DFT results

formula	symmetry	case	functional	remark	result	observed
Ni2O3	C2/m	-	r2SCAN+U	-	density 5.54 g/cm^3	Ni2O3 (phase not stated): density = 4.84 g/cm³
Sc25Pt4Au21Sn21Sb4	R3m	-	r2SCAN+rVV10	-	κL along the highest-κ direction at 300 K (r2SCAN, BTE) 8.83 W m-1 K-1	-
AgS2Sc	R-3m	temperature: 600, bands: hse06, carriers: holes, doping: 19	strained cells' levels (r2SCAN, without spin-orbit coupling)	-	deformation potential constant for holes 2.0 eV	-
MgO3Zn2	Immm	-	r²SCAN	-	ΔHf -2.02 eV per atom	-
Cu2O12Ta2Ti2Zn	Pnn2	-	r2SCAN+U	-	largest atom-resolved magnetic moment 0.69 μ_B; spontaneous magnetization 0.00 T; min(E_non-FM) − EFM -4 meV per magnetic atom	-
TlTiO(AsO4)	Pna21	-	r2SCAN+U	-	ΔHf -2.12 eV per atom	-
TiTaB2	P21/m	(11-2) surface	r²SCAN	-	E_vac − EF 3.96 eV	-
Ta3MnFe8Al4	Pm-3m	-	r²SCAN	-	largest atom-resolved magnetic moment 2.82 μ_B; spontaneous magnetization 0.00 T; min(E_non-FM) − EFM -39 meV per magnetic atom	-
Fe2Ga	I4/mmm	element: Fe	r2SCAN, calibrated	-	δIS(⁵⁷Fe) 0.24 mm/s	-
Bi2Ge2O7	Fd-3m	-	HSE	-	average volume per atom 11.8 Å^3/atom	-
LiHg2InTe4	I-4	temperature: 300	Boltzmann equation in PET-MAD, on a structure that the potential relaxed and DFT didn't	-	MLIP-BTE ⟨κ_lat⟩ at 300 K 1.01 W m-1 K-1; lattice thermal conductivity along the most conductive direction at 300 K from the Boltzmann transport equation with a machine-learned potential 1.04 W m-1 K-1; lowest directional lattice thermal conductivity at 300 K from the Boltzmann transport equation with a machine-learning interatomic potential 0.95 W m-1 K-1; ratio of maximum to minimum directional lattice thermal conductivity at 300 K from the Boltzmann transport equation with a machine learning interatomic potential 1.10; orientation-averaged phonon thermal conductivity at 300 K excluding phonon-isotope scattering (BTE with MLIP force constants) 1.02 W m-1 K-1; mean relative phonon linewidth at 300 K (BTE, machine-learning potential) 5.12 %	-
CdMgP8	C2221	-	r2SCAN+rVV10	-	calculated Eg^dir 1.34 eV	-
stannite Cu2HgSiTe4	-	-	r2SCAN+rVV10	-	shear modulus μ 24 GPa; Young modulus 63 GPa	-
(C2H6)(CH4)(HCl)2(PBrF2)	P1	(110) slab	r2SCAN+rVV10	-	specific surface energy 0.08 J m-2	-
CaMg2O8P2	P-3	-	HSE	-	calculated energy gap 6.82 eV	-
ferroelectric NNaO2	-	-	r2SCAN+rVV10	-	bulk elastic modulus 33 GPa	bulk modulus = 21.9 GPa (single crystal, diamond-anvil single-crystal XRD)
Be6Cu7	R-3m	(10-17) slab	r²SCAN	-	E_vac − EF 4.72 eV	-
As3PSn3	I213	(411) slab	r²SCAN	perhaps lowered by a distortion	specific surface energy 0.60 J m-2	-
TiW3	Fm-3m	-	Eliashberg theory (on r2SCAN's linear response, with PBEsol's spin-orbit correction)	-	r2SCAN λ⟨ω²⟩ with spin-orbit correction where applied 180 meV²; ω_log 18.3 meV	-
BiNd2O2	I4/mmm	(102) slab	GGA-PBEsol	-	specific surface energy 0.82 J m-2	-
CdS3Se3Zn5	Pmm2	-	HSE	-	total magnetic moment per atom 0.00 Bohr magnetons per atom	-
Bi4Pb7Se13	C2/m	(001) slab	r2SCAN+rVV10	-	specific surface energy 0.31 J m-2	-
Li4Hg2P2Se	P-3m1	-	r2SCAN+rVV10	-	calculated Eg^dir 0.16 eV	-
O19Re6Sr4	Pn-3	-	r²SCAN	-	average volume per atom 13.6 Å^3/atom	-
MgP2Sn	P-4m2	-	r2SCAN+rVV10	-	average volume per atom 24.6 Å^3/atom	-
FeZn3	Pm-3m	-	r²SCAN	-	largest atom-resolved magnetic moment 2.55 μ_B; spontaneous magnetization 0.50 T; magnitude of the spin polarization at the Fermi level 26 %; min(E_non-FM) − EFM 39 meV per magnetic atom	-
Li2O2	P42/mnm	-	HSE	-	calculated energy gap 5.41 eV	Li2O2 (P63/mmc): optical gap = 3.0 eV (powder, 295 K, UV/Vis diffuse reflectance)
Ga3N4Sc	Cm	-	r²SCAN	-	density 5.29 g/cm^3; formation energy with respect to competing phases 133 meV/atom; cohesive energy per atom 4.84 eV per atom	-
AsLiZr	P63/mmc	-	r²SCAN	-	total magnetic moment per atom 0.00 Bohr magnetons per atom	-
IrTe3	P21/c	(100) surface	r2SCAN+rVV10	-	E_vac − EF 5.23 eV	-
Zn2SiTe4	I-4	-	r²SCAN	-	density 5.33 g/cm^3; formation energy with respect to competing phases 24 meV/atom; cohesive energy per atom 2.73 eV per atom	-
CoN3Ti4	P63/mmc	wavelength: 555, thickness: 200	r2SCAN, for the best-conducting or the mean polarisation	above a zero of ε1 at 4.03 eV that is too damped to count	first plasmon energy Ep (best-conducting or mean polarisation) 13.39 eV	-